Simulation summary

At the PET-OMat-S (machine-learned potential) level, Cd2BiBr [P-6m2, no. 187] (remark: without LO-TO splitting) shows a highest optical phonon frequency at Γ of 94 cm-1.
At the SevenNet-0 (machine-learned potential) level, LaSi2TaO8 [I-4m2, no. 119] (remark: without LO-TO splitting) shows a highest optical phonon frequency at Γ of 1016 cm-1.
At the DFT (r2SCAN) level, CdHg2SeTe2 [P3m1] (+5.4% shear strain between [1-100] and [11-20]) (remark: without LO-TO splitting) shows a highest optical phonon frequency at Γ of 157 cm-1.
According to MACE-MPA-0 (machine-learned potential), Ga2AlBN4 [P3m1, no. 156] (remark: without LO-TO splitting) has a highest optical phonon frequency at Γ of 1028 cm-1.
According to PET-MAD-S 1.6 (machine-learned potential), ordered Sn0.3Ge0.1Si0.6 [R3m, no. 160] (remark: without LO-TO splitting) has a highest optical phonon frequency at Γ of 465 cm-1.
At the DFT-LDA level, wurtzite cadmium telluride (remark: without LO-TO splitting) shows a highest optical phonon frequency at Γ of 153 cm-1. In the lab, CdTe (F-43m) shows a highest zone-centre phonon of 141 cm⁻¹ (Raman scattering).
According to DFT-LDA, rutile germanium dioxide (remark: without LO-TO splitting) has a highest optical phonon frequency at Γ of 842 cm-1. Experimentally, it has a highest zone-centre phonon of 873 cm⁻¹ (rutile-type, 300 K, micro-Raman spectroscopy).
At the PET-OMAD-S (machine-learned potential) level, dhcp aluminum [P63/mmc, no. 194] (P = 1.5 GPa) (remark: without LO-TO splitting) shows a highest optical phonon frequency at Γ of 320 cm-1.